Calculated properties

crystal, symmetry, case, expt., functional, result
ordered Hf₀.₇₅Ti₀.₂₅N, "R3̄m, rhombohedral", -, -, anisotropic Eliashberg theory in r²SCAN, anisotropic Migdal–Eliashberg critical temperature Tc calculated with r²SCAN 12.1 K
Hf₃Ni₃Sb₄, "I4̄3d, cubic", -, -, "AMSET without the carriers' screening of phonons (r²SCAN's bands fitted to HSE06's, with spin-orbit coupling)", "AMSET electron drift mobility at T = 600 K 121 cm2/V·s; (S²σ)_max (n-type, T = 600 K, AMSET) 31.7 μW/(cm K²); AMSET thermopower at n = 10¹⁹ cm⁻³ and T = 600 K -319 uV/K; peak n-type ZT at 600 K with an assumed lattice thermal conductivity 1.06; second-best-axis μn at 600 K computed with AMSET 121 cm2/V·s; polar optical phonon scattering rate of electrons in the pure crystal at 600 K 34.4 per ps"
ordered Sr₀.₂₅Ca₀.₇₅MgSi₂O₆, "P2, monoclinic", -, -, r²SCAN+rVV10, volume per atom 11.0 A^3/atom
Sc2CBi, P63/mmc, -, -, r²SCAN, total magnetic moment per atom 0.00 μ_B/atom
ScZrSn, "P4/nmm, tetragonal", -, -, G0W0 from r²SCAN, τe at 2 eV (G₀W₀) 4.4 fs; inelastic mean free path of electrons at 2 eV from one-shot GW 0.9 nm; inelastic mean free path of electrons at 5 eV from one-shot GW 0.4 nm; G0W0 quasiparticle lifetime of holes 2 eV below the Fermi level 4.8 fs; G0W0 hole inelastic mean free path at 2 eV 1.2 nm
Ba₅In₆O₁₄, "Cmc2₁, orthorhombic", -, -, an optimally tuned hybrid (PBE-based), tuned fraction of short-range exact exchange 23.8 %; spread of the Wannier function used for tuning 1.48 Å²
CuAu-I Ga₀.₅Al₀.₅As, -, -, "Ga0.5Al0.5As (alloy, F-43m): thermal conductivity = 11 W/(m K) (alloy)", r²SCAN+rVV10, "phononic thermal conductivity κph parallel to the crystallographic a axis at room temperature from the BTE at the r2SCAN level 45.30 W/mK; κph(300 K) parallel to b from the Peierls–Boltzmann equation at the r²SCAN level 45.30 W/mK; κL,c(300 K) from DFT (r2SCAN) + phonon BTE 39.51 W/mK; phonon mean free path at which the normalized cumulative κL reaches 0.5 (BTE with r2SCAN, T = 300 K) 268.2 nm; mean κ_lat at room temperature with no phonon–isotope scattering (r2SCAN phonon BTE) 44.15 W/mK; four-phonon scattering rate of heat-carrying phonons normalized to their total rate at room temperature (Boltzmann equation, r2SCAN functional) 10.3 %"
terbium sesquiselenide (Tb₂Se₃), "Pnma, orthorhombic", -, -, HSE06, lattice thermal conductivity along the most conductive direction at room temperature from the Boltzmann transport equation with HSE06 2.80 W/mK
Na₂In₂GeSe₆, "Cc, monoclinic", -, -, r²SCAN+rVV10, enthalpy of formation -0.82 eV/atom
Y₆Co₂In, "Immm, orthorhombic", -, -, r²SCAN, ρ_calc 5.47 g/cm^3; decomposition energy (negative if stable) 13 meV per atom; E_coh 4.29 eV/atom; DOS at the Fermi level 0.67 per eV per atom
Zn4TeS3, Pmn21, -, -, phonons at Γ and the response to a field (r²SCAN+rVV10), "relative permittivity εr (static, AMSET input) 9.1; effective polar-mode energy Epo 38 meV"
Mg₃Ag₃Ga₈, "Pm3̄m, cubic", -, -, r²SCAN, ρ_calc 5.85 g/cm^3; decomposition energy (negative if stable) 199 meV per atom; E_coh 2.51 eV/atom; DOS at the Fermi level 0.39 per eV per atom
Ti₃SiN, "Cmcm, orthorhombic", -, -, r²SCAN, spin polarization of the current (negative for minority spin) 0.00 %; minimum directional plasma frequency 2.16 eV; ωp (maximum over directions) 4.75 eV; product of bulk resistivity and electron mean free path 15.6 10⁻¹⁶ Ω m²; minimum ρλ over the transport axes 8.5 10⁻¹⁶ Ω m²; ρλ along the worst axis 34.3 10⁻¹⁶ Ω m²
ordered BeTe₀.₅S₀.₅, "I4̄2d, tetragonal", "temperature: 300, mass of: S, mass: 79.0", -, "Boltzmann equation in r²SCAN+rVV10, with S's mass set to 79", "wave-like tunneling fraction of the lattice thermal conductivity at room temperature from the Boltzmann transport equation in r2SCAN with the mass of one element altered 0.44 %; relative weight of four-phonon processes in the scattering of heat-conducting phonons at room temperature after changing the mass of one atomic species (r2SCAN Boltzmann transport) 7.4 %; mean free path Λ50 at which the normalized cumulative κ_lat reaches 0.5 (r²SCAN BTE, one element's mass modified, T = 300 K) 158.9 nm; κL along a at room temperature (BTE, r2SCAN, one element's mass modified) 46.00 W/mK; phonon thermal conductivity along the b axis at room temperature from r²SCAN Boltzmann transport calculations with the mass of one atomic species modified 46.00 W/mK; phonon thermal conductivity in the c direction at room temperature from the BTE with r2SCAN force constants and one element assigned a different mass 48.74 W/mK"
YbSe₂, "P4/nmm, tetragonal", -, -, r²SCAN, rigidity modulus 29 GPa; Young's modulus of elasticity 77 GPa
Pt4Au5, I4/mmm, -, -, r²SCAN, rigidity modulus 36 GPa; Young's modulus of elasticity 103 GPa
CsV₃O₆(SeO₃)₂, "P6₃, hexagonal", -, "volume = 14.33 Å³/atom (298 K, diffraction)", r²SCAN+U, volume per atom 14.3 A^3/atom
BaNi2(AsO4)2, R-3, -, -, Boltzmann equation in r²SCAN+U, "coherence fraction κC/κL at room temperature (r2SCAN+U, BTE) 7.78 %; mean phonon Γ/ω (r2SCAN+U, 300 K) 2.1 %"
Ta₈Ir, "I4/mmm, tetragonal", -, -, optB86b-vdW, ρ_calc 17.44 g/cm^3; decomposition energy (negative if stable) 13 meV per atom; DOS at the Fermi level 0.85 per eV per atom
(201) SmIrSb surface, "Pnma, orthorhombic", -, -, r²SCAN, work function φ 3.37 eV
MnZrO₃, "R3c, rhombohedral", -, -, r²SCAN+U, total magnetic moment per atom 0.00 μ_B/atom
Zr₃SnO₈, "P2, monoclinic", -, -, HSE06, calculated Eg 5.23 eV
MoSi2-type Ti2Zn, I4/mmm, -, -, "phonons alone in PBEsol, at 300 K", electron mean free path λ (300 K) 2.4 nm
(112̄8) Ba₄Zn₃Ga₅ surface, "P6̄m2, hexagonal", -, -, r²SCAN, surface formation energy 0.69 J/m2